TmAgSe2 in P-421m by HSE (remark: 4f levels left out) => calculated minimum direct energy gap 1.86 eV
Ca4Fe14O25 in R32, no. 155 by r2SCAN+U => enthalpy of formation -2.01 eV per atom
CaFe2O4-type magnesium aluminate by r²SCAN => net spin moment 0.00 Bohr magnetons per atom
Hg5Cd41Te in P3, no. 143 by r2SCAN+rVV10 => percentage of total facet area from the dominant form in the equilibrium morphology 56 %, crystal elongation from the Wulff construction 1, sphericity (Wulff construction) 0.77
SbO2(NO3) in P21/c, no. 14, (001) slab by band alignment in G0W0 (on r2SCAN's bands) => IP (G0W0) 10.36 eV, electron affinity χ of the lowest-energy surface from G_0W_0 5.56 eV
Co3NiPt5 in Imm2, no. 44 by r²SCAN => maximum local magnetic moment 2.24 μ_B, Js 0.86 T, abs(P(EF)) 55 %, ferromagnetic stabilization energy relative to the lowest competing magnetic order 19 meV per magnetic atom
SrY2O4 (strontium yttrium oxide) in Pnma, no. 62 by HSE => calculated bandgap energy 5.31 eV [measured: band gap 6.1 eV (vacuum-ultraviolet reflectance)]
Zn2SnSiN4 in Pna21, no. 33 by HSE => calculated minimum direct energy gap 2.85 eV, calculated band gap with SOC 2.85 eV
MgZnBe2Te4 in I-4, no. 82 by HSE => hole Fermi surface complexity factor (HSE06) 1.8, minimum effective mass of holes over all directions at the HSE06 level 0.50 m_0, HSE06 hole effective mass along the heaviest direction 0.51 m_0, smallest HSE06-calculated vertical energy distance from the hole band to the next band near the VB edge 0.01 eV, assured HSE06 complexity factor for holes 1.8, assured DOS mass md* for holes from HSE06 0.74 m_0
Ba2CeYTi2N6 in P-1, no. 2 by r²SCAN (remark: the magnetic order is undecided) => maximum local magnetic moment 0.89 μ_B, Js 0.06 T, ferromagnetic stabilization energy relative to the lowest competing magnetic order 0.0 meV per magnetic atom
MnCo6Ni6B in R-3, (4-1-32) surface by r²SCAN => surface energy per unit area 2.20 J m⁻²
BiInF8 in C2/m, no. 12 by HSE06+D3 => enthalpy of formation -2.12 eV per atom
B2O3 in R-3 by HSE => calculated bandgap energy 6.44 eV [measured: B2O3 (amorphous): optical gap 7.2 eV (UV absorption edge)]
UO2(ClO4)2 in P-1, (001) surface by r2SCAN+rVV10 => semilocal IP 8.90 eV, electron affinity χ from a semilocal functional 6.38 eV
Mg2HgZnSe4 in I-42m, no. 121 by G0W0 with spin-orbit coupling => calculated bandgap energy 2.44 eV
La2(CN2)3 in C2/m, no. 12 by HSE => calculated bandgap energy 3.81 eV
LiBiTeI2 in P3m1, no. 156, (10-13) slab by r2SCAN+rVV10 (remark: perhaps lowered by a distortion) => surface energy per unit area 0.27 J m⁻²
Dy2Ir3Ga9 in Cmcm, no. 63, (001) slab by RPBE => surface energy per unit area 1.14 J m⁻²
Pt3GaSi5 in P-1, no. 2 by r²SCAN => enthalpy of formation -0.51 eV per atom
Cu4Te5Se in Pmmn, no. 59, (010) slab by r²SCAN => E_vac − EF 4.69 eV
c-hafnium oxide by r²SCAN => atomic volume 10.8 Å^3/atom [measured: volume 11.15 Å³/atom (diffraction)]
GaSn4I6Br3Cl4 in P-3, no. 147 by HSE06+D3 => calculated bandgap energy 2.55 eV
Ba2Ca2Cu2Ga2O6SeS in Pmma, no. 51 by r²SCAN => calculated band gap with SOC 0.96 eV
LiAgGaAlS4 in I-4 by HSE => calculated minimum direct energy gap 3.68 eV, mass density 3.40 g/cm3, decomposition energy (negative if stable) 0 meV per atom
Nb2AlC MAX phase in P63/mmc, no. 194 by r²SCAN => mass density 6.41 g/cm3, decomposition energy (negative if stable) 1 meV per atom, cohesion energy 6.61 eV per atom, electronic density of states at the Fermi level N(EF) 0.39 per eV per atom [measured: density 6.5 g/cm³ (theoretical density from lattice parameters)]
Ba3Si6O12N2 in P-3, no. 147 by r²SCAN => net spin moment 0.00 Bohr magnetons per atom
AgAlSn2S4 in P21/c, no. 14 by HSE => calculated minimum direct energy gap 2.58 eV, calculated band gap with SOC 2.41 eV
EuZr6WO16 in P1, no. 1 by HSE => calculated bandgap energy 0.34 eV
BaVO3Cl in Pnma, no. 62, (001) slab by r2SCAN+rVV10 => ionization potential (IP) 7.09 eV
ThGeO in Pmmm, no. 47 by r²SCAN => mass density 9.55 g/cm3, decomposition energy (negative if stable) 58 meV per atom, cohesion energy 6.60 eV per atom, electronic density of states at the Fermi level N(EF) 0.30 per eV per atom
Cs3TlW2S8 in Pc by HSE06+D3 => atomic volume 30.6 Å^3/atom
BaZn2(AsO4)2 in P21/c, no. 14 by r²SCAN => enthalpy of formation -1.89 eV per atom